compound & symmetry & case & measured & functional & remark & result \\
\hline
C₄Si₃Ti & P3m1 & - & - & DFT (PBEsol) & - & volume 10.9 Å³/atom \\
HfSn3O8 & C2 & - & - & r2SCAN+rVV10 & doubtful: it includes the strain energy of another functional's geometry & formation energy -1.96 eV/atom \\
AlAs₂Ga (11-20) surface & P3m1 & d_slab = 4.0 Å & - & WC & - & electron affinity 3.61 eV \\
Ge₃N₈Si₃ & P-6 & neutral missing Ge atom (VGe), 28-atom host supercell & - & DFT (PBEsol) & doubtful & largest spin moment on one atom 0.318 μB \\
IrO₄Rh & Cmmm & - & - & MACE-MPA-0 (machine-learned potential) & - & shear modulus (Hill average) 73.36 GPa; Young's modulus (Hill average) 198.0 GPa; Poisson's ratio (Hill average) 0.349; longitudinal speed of sound in a polycrystal 5.931 km/s; transverse speed of sound in a polycrystal 2.854 km/s; elastic Debye temperature 429.1 K \\
GaIn₄Sb₅ & R3m & - & - & MACE-MPA-0 (machine-learned potential) & - & elastic constant C44 15.55 GPa \\
MoSSe & C2/m & substitutional Cl impurity at the S site (ClS) (site 2 of 2), on 1 of 8 sublattice sites & MoSSe (P3m1): optical gap 1.78 eV (film, 1 layer, 0 K, photoluminescence of the neutral exciton) & DFT (PBE) & - & computed widest gap near the Fermi level 0.539 eV; computed gap between filled and empty levels 0.000 eV \\
AgNi & P-6m2 & - & - & r2SCAN meta-GGA & - & formation energy 0.34 eV/atom \\
chalcopyrite AlCuS₂ & I-42d & - & refractive index 2.4 (chalcopyrite) & DFT (PBE) & - & mean electronic relative permittivity 6.684; long-wavelength refractive index (mean over directions) 2.585 \\
MgZnO2 & P3m1 & (11-20) surface, 9.9 Å film & - & rigid-ion Morse (force field) & - & surface energy 1.27 J/m2 \\
Si4H & - & sheet, with Br for the outermost H & - & DFT (PBEsol) & - & ionization energy 5.09 eV \\
LaSi₂Zn₃ & P6/mmm & neutral missing La atom (VLa), supercell size: 36 atoms, reference: pure elements & - & PET-OMat-S (machine-learned potential) & - & formation energy 3.24 eV \\
IrRuSi₄ (11-20) surface & R-3m & d_slab = 3.8 Å & - & DFT (PBEsol) & - & mean distance to the nearest neighbour 2.348 Å; distance between the film's outermost nuclei 2.413 Å; shortest distance between two atoms 2.312 Å \\
spinel CdIn₂O₄ & Fd-3m & - & - & DFT (PBEsol) & - & formation energy -1.63 eV/atom \\
BrPV & P3m1 & 2D form, 3-layer & - & PBE+D3(BJ) & - & mean distance to the nearest neighbour 2.429 Å; height between the outermost atoms 14.61 Å; mean spacing of the layers 5.788 Å \\
As₂GaIn & P3m1 & substitutional Cd impurity at the In site (CdIn) (site 1 of 2), on 1 of 8 sublattice sites & - & PBE+D3 & doubtful: it includes the strain energy of another functional's geometry & substitution energy 0.40 eV \\
BrCl₃LiNa₃ & R3m & - & - & DFT (PBE) & - & formation energy -1.73 eV/atom \\
AlAs₃In₂ & P3m1 & neutral missing As atom (VAs) (site 1 of 6), 48-atom host supercell & - & r2SCAN meta-GGA & - & largest spin moment on one atom 0.072 μB \\
MgO (110) surface & Fm-3m & d_slab = 6.0 Å & MgO (Fm-3m): mean surface energy 1 J/m² (298 K) & r2SCAN+D4 & doubtful: it includes the strain energy of another functional's geometry & surface energy 2.59 J/m2 \\
half-Heusler TiPtGe & F-43m & (110) surface, 4.2 Å film & - & DFT (PBE) & doubtful: the gap is so narrow that the bands may be crossed or inverted & computed smallest direct gap 0.363 eV \\
CuAu7 & Fm-3m & - & - & DFT-LDA & - & formation energy 0.00 eV/atom \\
pyrite-type P₂Si & Pa-3 & - & - & r2SCAN meta-GGA & - & density of states within about 0.4 eV of the Fermi level 0.104 states/eV per atom \\
AgO₃Ta & R-3c & - & AgO3Ta (R3c): volume 12.10 Å³/atom (diffraction) & DFT (PBE) & - & volume 12.4 Å³/atom \\
CMo₂NTa₂ (100) surface & I-4m2 & d_slab = 4.3 Å & - & DFT (PBEsol) & - & density of states within about 0.2 eV of the Fermi level 0.728 states/eV per atom \\
AlLi₂O₄V & - & (100) thin film, thickness ≈ 10 Å, indices referred to the ordered cell, Co substituted for the outermost V & - & DFT (PBEsol) & doubtful: the gap is so narrow that the bands may be crossed or inverted & computed band gap 0.09 eV \\
Mg2Zn2SiGeS8 & C2/m & - & - & mBJ & - & mean electron effective mass 0.46 m_e \\
Ba₂O₆SnTa & Fm-3m & - & - & DFT (PBE) & - & formation energy -2.61 eV/atom \\
IrO₄Ti (100) surface & Cmmm & d_slab = 9.5 Å & - & DFT (PBE) & - & density of states within about 0.2 eV of the Fermi level 0.581 states/eV per atom \\
bcc Fe (111) surface & Im-3m & d_slab = 5.6 Å & Fe (α (bcc), Im-3m): mean surface energy 2.2 J/m² & RPBE & doubtful: it includes the strain energy of another functional's geometry & surface energy 2.57 J/m2 \\
HfTaTe₄ & P-3m1 & neutral missing Hf atom (VHf), supercell size: 24 atoms, reference: pure elements & - & DFT (PBE) & doubtful: it includes the strain energy of another functional's geometry & formation energy 3.88 eV \\
cassiterite (O₂Sn) & - & (100) surface plane, d_slab = 7.2 Å & bulk O2Sn (P42/mnm): band gap 3.6 eV (bulk) & HSE06@PBE & - & computed band gap 3.02 eV \\
GeIn₂O₇Si & Cm & neutral missing O atom (VO) (site 2 of 5), supercell size: 33 atoms, reference: pure elements & - & SevenNet-l3i5 (machine-learned potential) & - & formation energy 3.40 eV \\